Calculated properties

hexagonal niobium carbide [P-6m2], +1.6% uniaxial deformation along [0001], cell otherwise fixed / SCAN / density of states within about 0.2 eV of the Fermi energy 0.816 states/eV per atom / mean Fermi velocity ⟨v_F⟩ 3.667 10⁵ m/s
tetragonal CaAg6Sn2 [P4/mmm], in the SrAg6Sn2 lattice / DFT-HSE06 / density of states within about 0.2 eV of the Fermi energy 0.255 states/eV per atom
orthorhombic ordered Hf3Al0.5Ga0.5N [Amm2] / SevenNet-0 (machine-learned potential) / atomic volume 16.7 Å³ per atom
Cd5Hg2Te7 [R3m], +3% biaxial strain in the (0001) plane, other dimensions held / vdW-DF-C09 (remark: doubtful: the gap is so narrow that the bands may be crossed or inverted) / calculated direct band gap 0.110 eV
orthorhombic TiMoSe4 [Cmm2], in the WMoSe4 lattice / DFT-HSE06 / calculated bandgap energy 0.00 eV
orthorhombic NbWMo2Se8 [Imm2] / rev-vdW-DF2 / enthalpy of formation -0.69 eV per atom
tetragonal Sr2ZrO2Se2 [I4/mmm] / DFT-HSE06 / calculated bandgap energy 2.85 eV
SrCrO4 [Pnma] / PET-OMAD-S (machine-learned potential) / atomic volume 13.7 Å³ per atom; vs observed: SrCrO4 (P21/c): volume 14.26 Å³/atom (diffraction)
tetragonal ordered Hf0.5Zr0.5CoCuZn [P-4m2] / DFT-HSE06 / density of states within about 0.2 eV of the Fermi energy 0.221 states/eV per atom / spin polarization near E_F 38.95 % / maximum local spin moment 1.826 Bohr magnetons
rhombohedral RbCrSe2 [R-3m] / DFT (LDA) / magnetic moment per atom 0.75 μ_B/atom
monoclinic HfZr2VN4 [C2] / PBEsol+DMFT / largest lasting magnetic moment of any d shell in the paramagnetic regime 2.019 Bohr magnetons / largest unscreened (instantaneous) d-shell local moment 2.457 Bohr magnetons
tetragonal Hf4MnPd3 [P4/mmm], in the Ti4MnPd3 lattice / PET-OMat-S (machine-learned potential) / elastic modulus C44 93.27 GPa / VRH Poisson's ratio 0.386 / longitudinal sound velocity v_l (polycrystalline) 4.911 km/s / transverse elastic wave velocity in the polycrystal 2.116 km/s / Debye characteristic temperature from elastic data 287.8 K
tetragonal CuAl3As2S2 [P-4m2] / PET-OMat-S (machine-learned potential) / frequency of the lowest Γ-point optical mode (negative values denote imaginary frequencies) 72.83 cm⁻¹
orpiment (arsenic trisulfide) / r²SCAN+D3(BJ) / lattice constant a 4.280 angstrom / lattice constant b 9.610 angstrom / unit-cell edge length c 12.17 angstrom / D_calc 3.475 g/cm^3 / average distance from each atom to its closest neighbor 2.265 angstrom / cell angle beta (conventional cell) 110.1 deg; vs observed: a = 4.22, b = 9.57, c = 11.46 Å (monoclinic layered orpiment, powder XRD, on the paper's own axes), density 3.49 g/cm³ (orpiment, specific gravity)
Ga4Al3As7 [R3], at 4 GPa / DFT-PBEsol / average electron effective mass 0.33 m_0
orthorhombic C4H9NS3 [P2_12_12_1] / r²SCAN+D4 / atomic volume 12.1 Å³ per atom
orthorhombic Pd5Bi [Cmme] / DFT-r2SCAN / frequency of the lowest Γ-point optical mode (negative values denote imaginary frequencies) 43.66 cm⁻¹
chalcopyrite magnesium silicon arsenide, [100]–[001] shear strain: +1.5% / PBEsol+D3 / calculated direct band gap 1.240 eV; vs observed: unstrained MgSiAs2 (I-42d): band gap 1.83 eV
NaMgSb [P4/nmm], -1% uniaxial strain along [110] / HSE06@PBE / calculated direct band gap 1.746 eV
hexagonal TaRuCo [P6_3/mmc] / PET-OMat-S (machine-learned potential) / elastic modulus C44 75.22 GPa / VRH Poisson's ratio 0.326 / longitudinal sound velocity v_l (polycrystalline) 5.217 km/s / transverse elastic wave velocity in the polycrystal 2.652 km/s / Debye characteristic temperature from elastic data 368.0 K
orthorhombic cesium uranate [Cmmm] / DFT-PBEsol (remark: without LO-TO splitting) / highest-frequency Γ mode without LO–TO splitting 695 cm⁻¹
tetragonal RhCuAl2 [P4/mmm] / DFT (LDA) / atomic volume 12.7 Å³ per atom
trigonal InAl2NAs2 [P3m1] / PET-OMat-S (machine-learned potential) / atomic volume 20.5 Å³ per atom
MgCN2 [P63/mmc] / RPA@r²SCAN / enthalpy of formation -0.68 eV per atom; vs observed: MgCN2 (R-3m): formation enthalpy -61 kcal/mol (298 K)
trigonal ordered Ga0.625Al0.375Se0.875S0.125 [P3m1] / optB88-vdW / calculated direct band gap 0.860 eV
cubic SrMnIn3 [Pm-3m], ε_[001] = +2%, uniaxial / vdW-DF-cx / maximum local spin moment 2.728 Bohr magnetons
2H-YCuO2 [P6_3/mmc], (0001) biaxial strain, ε = -1.5% / mBJ / E_onset (α = 10 μm⁻¹) 3.012 eV / reflectivity R(λ = 589 nm) 14.99 % / refractive index n (λ = 589 nm) 2.264 / k at 589 nm 0.000 / refractive index n (λ = 193 nm) 1.902 / k at 193 nm 0.261
tetragonal Ag3NbO4 [I-42m] / DFT-PBEsol / calculated bandgap energy 0.19 eV
tetragonal Cu2ZnO4 [I4_1/a], (001) biaxial strain, ε = -2.4% / DFT-PBEsol (remark: doubtful) / average electron effective mass 1.64 m_0
monoclinic C3H9ClSn [P2_1/m], P = 2 GPa / HSE06+D3 / lattice constant a 5.905 angstrom / lattice constant b 7.516 angstrom / unit-cell edge length c 6.481 angstrom / D_calc 2.301 g/cm^3 / average distance from each atom to its closest neighbor 1.255 angstrom / d_min(H–first shell) 1.085 angstrom
TlHBr2 [I4/mcm] / DFT-PBEsol / enthalpy of formation -0.66 eV per atom
NaAlS2 [P-3m1] / DFT-HSE06 / atomic volume 17.9 Å³ per atom